Computed values

hexagonal LuCuSi [P63mc, no. 186], +1% (0001) biaxial strain by r2SCAN+SOC => density of electronic states g(E) within roughly 0.2 eV on either side of the Fermi level 0.152 states/eV per atom, ΔE vs. the undeformed cell 1.818 meV atom⁻¹, average in-plane stress (tensile positive) 1.800 GPa
monoclinic MgCuAl4 [C2/m, no. 12] by GGA-PBEsol => density of electronic states g(E) within roughly 0.2 eV on either side of the Fermi level 0.363 states/eV per atom
hexagonal TiRhAl [P63/mmc, no. 194] by r²SCAN => density of electronic states g(E) within roughly 0.2 eV on either side of the Fermi level 0.649 states/eV per atom
rhombohedral Ga5N4 [R-3m, no. 166] by r2SCAN+D3(BJ) => density of electronic states g(E) within roughly 0.2 eV on either side of the Fermi level 0.047 states/eV per atom
cubic Cu7Co [Fm-3m, no. 225] by HSE (remark: not the ground state) => density of electronic states g(E) within roughly 0.2 eV on either side of the Fermi level 0.244 states/eV per atom, spin polarisation near the Fermi level 1.39 %, G_Hill 56.71 GPa, Young's modulus E in the Hill approximation 148.1 GPa, c11 171.1 GPa, c12 105.4 GPa
orthorhombic Ti3Ru4Cu [Pmmm, no. 47] by vdW-DF3-opt1 => density of electronic states g(E) within roughly 0.2 eV on either side of the Fermi level 0.676 states/eV per atom
rhombohedral NiPt [R-3m, no. 166], +1.5% (10-10) biaxial strain by rev-vdW-DF2 => density of electronic states g(E) within roughly 0.2 eV on either side of the Fermi level 1.541 states/eV per atom, average band velocity magnitude at E_F 3.187 10⁵ m/s, spin polarisation near the Fermi level -65.66 %, largest atomic spin magnetic moment 0.760 μ_B; vs experiment: unstrained Ni0.5Pt0.5 (alloy, Fm-3m): ordered moment = 0.28 μB (for Ni, magnetic diffuse neutron scattering)
hexagonal AuPd [P-6m2, no. 187] by HSE => density of electronic states g(E) within roughly 0.2 eV on either side of the Fermi level 0.425 states/eV per atom, average band velocity magnitude at E_F 6.803 10⁵ m/s
orthorhombic Cu2HgGeS2Te2 [Fmm2, no. 42], in the Cu2HgSnS2Te2 lattice by r²SCAN => density of electronic states g(E) within roughly 0.2 eV on either side of the Fermi level 0.105 states/eV per atom
Nb2PtS4Se2 [P3m1] by GFN1-xTB (tight binding) => density of electronic states g(E) within roughly 0.2 eV on either side of the Fermi level 1.037 states/eV per atom
tetragonal TaCu2 [I4/mmm, no. 139] by r²SCAN => density of electronic states g(E) within roughly 0.2 eV on either side of the Fermi level 0.770 states/eV per atom, average band velocity magnitude at E_F 5.498 10⁵ m/s
tetragonal PtAuAgIn [P42/mmc, no. 131] by OFR2 => density of electronic states g(E) within roughly 0.2 eV on either side of the Fermi level 0.351 states/eV per atom
CaLaIr [I4mm] by BLYP (remark: doubtful) => density of electronic states g(E) within roughly 0.2 eV on either side of the Fermi level 0.605 states/eV per atom, average band velocity magnitude at E_F 2.261 10⁵ m/s
orthorhombic Mo3Cu [Cmmm, no. 65] by r²SCAN => density of electronic states g(E) within roughly 0.2 eV on either side of the Fermi level 0.572 states/eV per atom, average band velocity magnitude at E_F 6.224 10⁵ m/s, directionally averaged bare plasma frequency 6.765 eV, ⟨ρλ⟩ (orientational average) 7.861 10⁻¹⁶ Ω m²
hexagonal Hf2ZrVN4 [P-6m2, no. 187], in the Hf2ZrTiN4 lattice by AM05 => density of electronic states g(E) within roughly 0.2 eV on either side of the Fermi level 0.589 states/eV per atom
cubic HfAuSn [F-43m, no. 216] by SCAN => density of electronic states g(E) within roughly 0.2 eV on either side of the Fermi level 0.645 states/eV per atom, average band velocity magnitude at E_F 4.684 10⁵ m/s